crystal & space group & case & functional & volume [Å³ per atom] & measured \\
\hline
Y$_{3}$Sb$_{2}$Te & P$\bar{3}$m1 & - & SevenNet-0 (machine-learned potential) & 30.0 & - \\
Hf$_{3}$N$_{4}$ & C2/m & -2.25% biaxial strain in the (001) plane & PET-OMat-S (machine-learned potential) & 12.8 & unstrained Hf3N4 (I-43d): volume = 10.75 Å³/atom (diffraction) \\
TaTi$_{5}$ & P$\bar{6}$2m & - & r2SCAN+rVV10 & 17.3 & - \\
CaCuP & P63/mmc & - & rev-vdW-DF2 & 18.3 & - \\
GaNi$_{2}$Pt & P4/mmm & - & r2SCAN & 12.5 & - \\
PbSe & R$\bar{3}$m & - & PBEsol & 28.4 & PbSe (Fm-3m): volume = 28.45 Å³/atom (120 K, diffraction) \\
SnGaV$_{4}$C$_{2}$ & P$\bar{6}$m2 & - & LDA & 12.0 & - \\
HfBa$_{6}$O$_{8}$ & Fm$\bar{3}$m & - & r2SCAN+rVV10 & 20.5 & - \\
ZnRh$_{2}$Ba$_{2}$ & R$\bar{3}$m & -2.4% biaxial strain in the (0001) plane & PBEsol & 30.7 & - \\
MgSiAs$_{2}$ & Pna2$_{1}$ & - & LDA & 23.0 & - \\
HgZn4SeTe4 & Cm & +0.75% biaxial strain in the (001) plane & Stillinger-Weber (force field) & 28.3 & - \\
CuMgSe$_{2}$ & Cm & - & r2SCAN & 23.2 & - \\